First-principles data

trigonal CoPd in P-3m1
functional: DFT (r2SCAN)
magnetization M: 1.13 μB/atom
measured: CoPd (phase not stated): saturation moment per atom = 1.16 μB

TiW in Cmmm, (010) surface, 9.1 Å film
functional: optB88-vdW
D(E) averaged from about 0.2 eV below to about 0.2 eV above EF: 1.488 states/eV per atom

rhombohedral HfZrCN in R3m, Pb_Zr, 12.5% Pb-doped
functional: DFT (r2SCAN)
D(E) averaged from about 0.4 eV below to about 0.4 eV above EF: 0.227 states/eV per atom

tetragonal ordered W0.5Mo0.5O3 in P4cc, vanadium-for-Mo substitution, substituted fraction x = 1/4
functional: hybrid DFT (HSE06)
remark: doubtful: the moment doesn't fit the electron count, so bands are partly filled on this k-mesh
calculated maximum gap around the Fermi energy: 0.756 eV
calculated HOMO-LUMO energy gap ΔEHL: 0.000 eV
net spin magnetization integrated over the cell: 0.500 Bohr magnetons
max. atomic spin moment ms: 0.097 Bohr magnetons

trigonal Zn3S2Se in P3m1, V_Se^0 (site 1 of 2), 36-atom cell, chemical potentials of the pure elements
functional: PBEsol+D3
remark: doubtful: it includes the strain energy of another functional's geometry
defect formation enthalpy ΔHf: 3.71 eV

TaTiC2 in P4/mmm
functional: r²SCAN+rVV10
D(E) averaged from about 0.4 eV below to about 0.4 eV above EF: 0.284 states/eV per atom

hcp Zn in P63/mmc, (0001) surface, 16.8 Å film
functional: DFT-PBE
remark: doubtful
D(E) averaged from about 0.2 eV below to about 0.2 eV above EF: 0.198 states/eV per atom

CdIn2SeS3 in P1
functional: rSCAN
remark: doubtful: it includes the strain energy of another functional's geometry
E_f: -0.76 eV per atom

BiTaO4 in I41/amd, (110) surface, 5.3 Å film
functional: HSE06@PBE
E_vac − E_VBM: 8.51 eV

MoS2, sheet, under -2.4% of biaxial strain in its plane
functional: DFT-PBE
calculated maximum gap around the Fermi energy: 1.821 eV
calculated HOMO-LUMO energy gap ΔEHL: 1.821 eV

MgPb in R-3m, (11-20) surface, 5.3 Å film
functional: DFT-PBE
surface energy σ: 0.42 J m⁻²

KPd2O3 in R-3m
functional: DFT-PBE
volume per atom: 17.3 Å3/atom
measured: volume = 16.66 Å³/atom (293 K, diffraction)

cubic Ti6Ni16Ge7 in Fm-3m, Mn_Ti, substituted fraction x = 1/6
functional: PET-OMat-S (machine-learned potential)
substitutional energy: 1.30 eV

tetragonal ordered Hf0.25Zr0.75O2 in I-42m
functional: HSE06@PBE
calculated energy gap: 6.20 eV

CdZnCl4 in C2/m, sheet, 1 layer
functional: PBE+D3(BJ)
E_vac − E_VBM: 7.84 eV

tetragonal ordered Sn0.5Si0.5O2 in P-42_1m, V_O^0 (4-fold site), 24-atom cell, chemical potentials of the pure elements
functional: MACE-MPA-0 (machine-learned potential)
defect formation enthalpy ΔHf: 4.16 eV